Computed values

Within DFT (PBEsol), Pd2FeCo (space group Imm2) (lattice parameters set to Mn2FeCo values) is found to have an orbital moment of the most magnetic element of 0.035 μB.

C2H3P (space group Cmc21) was studied in HSE06+D3 (remark: doubtful: two programs disagree under rVV10), where its lattice constant a equals 6.561 Å and its lattice constant b equals 5.776 Å.

WTi2O6 (space group P-31m) was studied in SCAN, where its volume equals 10.5 Å³ per atom.

NbSi2O6 (space group P-31m) (+1.5% uniaxial strain along [0001], other dimensions held) was studied in DFT (PBEsol), where its density of states within about 0.2 eV of the Fermi level equals 0.601 states/eV per atom, its energy relative to the unstrained cell equals 2.345 meV/atom and its uniaxial stress, positive in tension equals 5.810 GPa.

Within hybrid DFT (HSE06), Cs2PbTe2 (space group Ibam) is found to have a formation energy of -0.90 eV per atom.

Within DFT (PBEsol), Zn2GeTe4 (space group I-42m) is found to have a formation energy of -0.21 eV per atom.

Within hybrid DFT (HSE06), MgMoF6 (space group P-31c) is found to have a formation energy of -3.02 eV per atom.

Within DFT (r2SCAN), MnCo2Tl3 (space group P4/mmm) is found to have a net magnetic moment of 1.13 μB per atom.

Within hybrid DFT (HSE06), Au5NiSb (space group P4/mmm) is found to have a volume of 18.7 Å³ per atom.

Within r²SCAN-L, NbSn2S5Se (space group P3m1) (remark: doubtful: it includes the strain energy of another functional's geometry) is found to have a formation energy of -0.66 eV per atom.

CoVO4 (space group Cmmm) (ε_biax = +1% in the (100) plane) was studied in MS2, where its calculated band gap equals 0.00 eV.

Within DFT (r2SCAN), LaPtGa2 (space group Cmmm) (-4.5% biaxial strain in the (010) plane, other dimensions held) is found to have a density of states within about 0.2 eV of the Fermi level of 0.477 states/eV per atom, an energy relative to the unstrained cell of 70.06 meV/atom and a mean in-plane stress, positive in tension of -12.78 GPa.

LiPd2 (space group Fd-3m) was studied in SevenNet-0 (machine-learned potential), where its longitudinal speed of sound in a polycrystal equals 4.802 km/s, its transverse speed of sound in a polycrystal equals 2.187 km/s and its elastic Debye temperature equals 283.9 K.

Within PET-OMat-S (machine-learned potential), MgCuNiIn (space group F-43m) is found to have a bulk modulus of 96 GPa.

Within DFT (PBEsol), ZrGeO4 (space group P21/c) is found to have a volume of 11.0 Å³ per atom. Experiment gives ZrGeO4 (I41/a) a volume of 10.41 Å³/atom (diffraction).

CV2 (space group P-3m1) (ε_biax = +2% in the (11-20) plane) was studied in v2-sregTM, where its mean Fermi velocity equals 2.207 10⁵ m/s.

Within DFT (r2SCAN), PtZn8 (space group I4/mmm) (ε_biax = +2% in the (001) plane) is found to have a strain normal to the (001) plane of -2.422 %.

MnIn12 (space group Im-3) (at 1 GPa) was studied in vdW-DF-cx, where its density of states within about 0.4 eV of the Fermi level equals 0.514 states/eV per atom, its spin polarisation near the Fermi level equals -18.96 % and its largest spin moment on one atom equals 3.645 μB.

Within PBE0-1/3, Au4ZrS4 (space group I-42m) is found to have an onset of strong absorption (10 per μm) of 1.952 eV, a reflectance at 589 nm of 35.82 %, a refractive index at 589 nm of 3.296, an extinction coefficient at 589 nm of 1.444, a refractive index at 193 nm of 1.898 and an extinction coefficient at 193 nm of 1.756.

BaAgAlH6 (space group F-43m) was studied in DFT-LDA, where its density of states within about 0.2 eV of the Fermi level equals 0.062 states/eV per atom.

Within DFT (PBEsol), CsNa2Bi (space group R3m) is found to have a density of states within about 0.2 eV of the Fermi level of 0.202 states/eV per atom and a mean Fermi velocity of 1.583 10⁵ m/s.

C18H4Cl4As4S4 (space group P-1) was studied in rVV10, where its mean electron effective mass equals 2.41 electron masses.

Bi6TeO12 (space group R-3) was studied in DD-RSH-CAM, where its calculated smallest direct gap equals 4.216 eV.

Within DFT (PBEsol), Zn4N (space group Pm-3m) is found to have a bulk modulus of 99 GPa.